## InGa5BAs7 (No. 160), under uniaxial strain of -1.5% in the [0001] direction
r2SCAN+rVV10 results
volume: 21.8 Å³/atom

## ordered TiSi0.5Ge0.5 (No. 10)
OFR2 results
volume: 15.1 Å³/atom

## In7P2As3Sb2 (No. 160)
GFN1-xTB (tight binding) results
volume: 29.3 Å³/atom

## NaAlSe2 (C2/c)
PET-OMat-S (machine-learned potential) results
volume: 26.3 Å³/atom

## Ti3InN (Pm-3m), +1% biaxial strain in the (001) plane
rVV10 results
volume: 15.0 Å³/atom

## ZnPbBi2 (No. 122)
HSE06 results
volume: 36.2 Å³/atom

## KSrBiI6 (No. 149)
r²SCAN results
volume: 48.9 Å³/atom

## Sr4GeTeI2 (P2/m), +3% uniaxial strain along [100]
r²SCAN results
volume: 39.5 Å³/atom

## RbCdSbBr3Cl3 (P1), -1.6% uniaxial strain along [100]
r²SCAN results
volume: 35.2 Å³/atom

## Sn (No. 11)
PET-OMat-S (machine-learned potential) results
volume: 38.1 Å³/atom
observed: Sn (I41/amd): volume = 27.06 Å³/atom (298 K, diffraction)

## CdGeN2 (No. 119)
GGA-PBEsol results
volume: 20.0 Å³/atom

## Pt6Zn2N (No. 225)
HSE06 results
volume: 14.3 Å³/atom

## Li3LaAs2 (No. 164)
GGA-PBEsol results
volume: 18.7 Å³/atom

## NiAg4 (I4/m)
r²SCAN results
volume: 15.8 Å³/atom

## Na3H2At (No. 139), (001)-plane biaxial strain: +1%
r²SCAN results
volume: 21.5 Å³/atom

## MgS2 (Pa-3), +1% biaxial strain in the (001) plane
PET-OMAD-S (machine-learned potential) results
volume: 18.9 Å³/atom

## ZnCuO2 (P4/mmm)
vdW-DF-C09 results
volume: 9.5 Å³/atom

## TiNiSi4 (No. 123), (100)-plane biaxial strain: -1.6%
SevenNet-0 (machine-learned potential) results
volume: 15.0 Å³/atom

## AgTaO3 (No. 12)
MACE-MPA-0 (machine-learned potential) results
volume: 15.1 Å³/atom
observed: AgTaO3 (R3c): volume = 12.10 Å³/atom (diffraction)

## Ga4AlAsBi4 (No. 160)
PET-OMAD-S (machine-learned potential) results
volume: 29.9 Å³/atom

## NiAl4Si (No. 123)
GGA-PBEsol results
volume: 16.2 Å³/atom

## Pb3GeO8 (R-3)
rev-vdW-DF2 results
volume: 12.1 Å³/atom

## Ga7P2As4Sb (No. 160)
r²SCAN results
volume: 22.8 Å³/atom

## MnCo (No. 51), (001)-plane biaxial strain: -0.5%
HSEsol results
volume: 9.5 Å³/atom

## Ni2AgAl3 (No. 123)
r²SCAN results
volume: 13.2 Å³/atom

## RhCu3Ag (No. 8)
MACE-MPA-0 (machine-learned potential) results
volume: 13.7 Å³/atom

## Li3Au3HF5 (No. 8)
GGA-PBEsol results
volume: 11.8 Å³/atom

## ordered Ba0.25Ca0.75Ge2 (No. 155)
PET-MAD-S 1.6 (machine-learned potential) results
volume: 24.8 Å³/atom

## Nb2S5 (No. 15)
PET-OMat-S (machine-learned potential) results
volume: 25.1 Å³/atom

## D019 TiAl3
LDA results
volume: 15.1 Å³/atom

## In2Al4AsSb5 (P3m1)
HSE06 results
volume: 30.0 Å³/atom

## Li3SbSe4 (No. 121)
r2SCAN+SOC results
volume: 25.3 Å³/atom